1. Ba2Hg2LaZn (P4/mmm, no. 123): DFT-r2SCAN G-modulus 17 GPa, Young modulus 44 GPa
2. O6Sn2Zr (Pca2_1, no. 29): DFT-r2SCAN G-modulus 83 GPa, Young modulus 217 GPa
3. ordered Sn0.5Ge0.5Te (R3m, no. 160): r²SCAN+rVV10 G-modulus 25 GPa, Young modulus 60 GPa
4. Dy6O12W (R-3, no. 148): DFT-r2SCAN G-modulus 74.7 GPa, Young modulus 194 GPa
5. Al2FeO4 (I4_1/amd, no. 141): r²SCAN+U G-modulus 86 GPa, Young modulus 227 GPa; vs expt.: Al2FeO4 (Fd-3m): shear modulus = 84.5 GPa (single crystal, MHz ultrasonics)
6. Ti4NbO5 (C2/m): DFT-r2SCAN G-modulus 106 GPa, Young modulus 270 GPa
7. Hf2O6Te (P2_1/c, no. 14): r²SCAN+D4 G-modulus 60 GPa, Young modulus 154 GPa
8. Hf5N4 (I4/m, no. 87): DFT-r2SCAN G-modulus 130 GPa, Young modulus 330 GPa
9. ScNb5C6 (C2/m): DFT-PBEsol G-modulus 212 GPa, Young modulus 514 GPa
10. GeIn2Te (I-42d, no. 122): r²SCAN+rVV10 G-modulus 21 GPa, Young modulus 54 GPa
11. Cs4FeO6Ru (P-1, no. 2): r²SCAN+U G-modulus 15 GPa, Young modulus 39 GPa
12. CuO3Ti (Cc, no. 9): r²SCAN+U G-modulus 61 GPa, Young modulus 162 GPa
13. AlSb (F-43m): r²SCAN+rVV10 G-modulus 32 GPa, Young modulus 81 GPa; vs expt.: shear modulus = 31.1 GPa (zincblende, isotropic polycrystal average), Young's modulus = 79.4 GPa (zincblende, isotropic polycrystal average)
14. SiTaV (Pnma, no. 62): DFT-r2SCAN G-modulus 131 GPa, Young modulus 328 GPa
15. As4Ga2SnZn (I-42m, no. 121): r²SCAN+rVV10 G-modulus 41 GPa, Young modulus 103 GPa
16. Rb5AlO4 (Pca21): DFT-r2SCAN G-modulus 10 GPa, Young modulus 27 GPa
17. CuHg (Pm-3m, no. 221): r²SCAN+rVV10 G-modulus 24 GPa, Young modulus 68 GPa
18. B3BeC2Tm2 (Pmc2_1, no. 26): DFT-PBEsol G-modulus 140 GPa, Young modulus 333 GPa
19. Ba2CuF6 (Cmce, no. 64): r²SCAN+U+rVV10 G-modulus 27 GPa, Young modulus 71 GPa
20. Sc15Ti16N32 (P-4m2): DFT-r2SCAN G-modulus 184 GPa, Young modulus 442 GPa
21. PoRuZr (F-43m, no. 216): DFT-r2SCAN G-modulus 53 GPa, Young modulus 142 GPa
22. B2IrO6Y (R-3, no. 148): DFT-r2SCAN G-modulus 63 GPa, Young modulus 169 GPa
23. Rh3PbBiS2 (R-3m): DFT-r2SCAN G-modulus 41 GPa, Young modulus 109 GPa
24. LiO2Ti (I4_1/amd, no. 141): DFT-r2SCAN G-modulus 126 GPa, Young modulus 304 GPa